First-principles data

When Ti2Se3 in R-3m (+1% uniaxial strain along [11-20]) is calculated with r2SCAN+rVV10, the volume is 20.6 A^3/atom.
When trigonal InAl2N2Sb in No. 156 is calculated with WC, the DOS within ~0.2 eV of E_F is 0.233 states/eV per atom.
We ran M11 on monoclinic Au2HgSiS3Se in No. 8 (remark: doubtful) and found that its calculated energy band gap is 5.45 eV.
When monoclinic Sc3AsS in No. 11 is calculated with OFR2, the calculated energy band gap is 0.00 eV.
We ran AM05 on K2NiF4-type distrontium ruthenate and found that its volume is 13.5 A^3/atom. As measured, it has a volume of 13.55 Å³/atom (100 K, diffraction).
We ran r2SCAN-L on TiIr3Ga2 in P4/mmm (at 5 GPa) and found that its volume is 14.1 A^3/atom.
We ran PET-MAD-S 1.6 (machine-learned potential) on monoclinic HfTa2W8 in No. 12 and found that its volume is 16.7 A^3/atom.
We ran SCAN+rVV10 on Cs3LuF6 in Fm-3m and found that its E_form is -3.55 eV/atom.
We ran SevenNet-l3i5 (machine-learned potential) on tetragonal Sc4RhCo3 in No. 123 and found that its E_form is -0.56 eV/atom.
When triclinic C2H8Cl2N4S2Zn in No. 2 is calculated with r2SCAN+D3(BJ), the volume is 13.0 A^3/atom.
When cubic UCo4In in No. 216 is calculated with optB86b-vdW+SOC, the DOS within ~0.2 eV of E_F is 1.342 states/eV per atom, the largest on-site spin moment is 0.449 μB and the highest atom-resolved orbital moment m_L in absolute value is 0.299 μB.
When orthorhombic Ca2Ga2O5 in No. 46 (+2.4% uniaxial strain along [010], other dimensions held) is calculated with GGA-PBEsol, the median energy of optical transitions is 8.462 eV, the strain-induced change in total energy is 4.648 meV atom⁻¹ and the σ (uniaxial, tension positive) is 5.455 GPa.
We ran HSE on rhombohedral PbSb2S4 in No. 166 (remark: doubtful: it includes the strain energy of another functional's geometry) and found that its E_form is -0.25 eV/atom.
We ran vdW-DF on trigonal ZrPd2O6 in No. 162 and found that its Debye temperature (elastic) is 527.2 K.
When cubic VAu3 in No. 221 is calculated with RPA@PBEsol (remark: doubtful: it includes the strain energy of another functional's geometry), the E_form is 0.06 eV/atom.
When Ca2Fe2Pb2C in C2/m (-3% biaxial strain in the (001) plane) is calculated with r²SCAN, the volume is 19.7 A^3/atom.
When trigonal Mo2CoNi2Si4 in No. 156 is calculated with MGGAC, the calculated energy band gap is 0.00 eV.
We ran r²SCAN on HfTi3WC5 in R3m and found that its crystallographic density D_x is 8.824 g/cm³, its average nearest-neighbour interatomic distance is 2.187 angstrom, its a is 3.110 angstrom, its c lattice constant is 38.14 angstrom and its average distance from the W site to its 6 nearest neighbors is 2.182 angstrom.
We ran PET-OMAD-S (machine-learned potential) on cubic silicon in No. 206 (-1.5% uniaxial strain along [110]) and found that its strain-induced change in total energy is 1.221 meV atom⁻¹ and its σ (uniaxial, tension positive) is -1.625 GPa.
When rhombohedral Ba3SiS4O in No. 160 (at 0.5 GPa) is calculated with MVS, the calculated smallest direct gap is 3.568 eV.
We ran mBEEF on tetragonal NaClF in No. 139 (+0.8% biaxial strain in the (110) plane) and found that its hole conductivity effective mass (directional harmonic mean) is 1.918 m_e.
When tetragonal Nb5Se4 in No. 87 (on the lattice of Hf5Se4) is calculated with SevenNet-l3i5 (machine-learned potential), the arithmetic mean of the Voigt and Reuss shear moduli is 26.83 GPa, the VRH Young's modulus is 63.74 GPa, the elastic tensor component C11 is 50.47 GPa, the elastic tensor component C12 is 19.99 GPa, the elastic tensor component C13 is 24.96 GPa and the elastic tensor component C33 is 71.69 GPa.
When orthorhombic perovskite potassium niobium oxide is calculated with revPBE0 (remark: doubtful: a reported test of magnetic order or of stability may not show what is said of it), the calculated smallest direct gap is 5.309 eV.
We ran GGA-PBEsol on Au3BiSe4 in I-42m (on the lattice of Ag3BiSe4) and found that its DOS within ~0.2 eV of E_F is 0.594 states/eV per atom.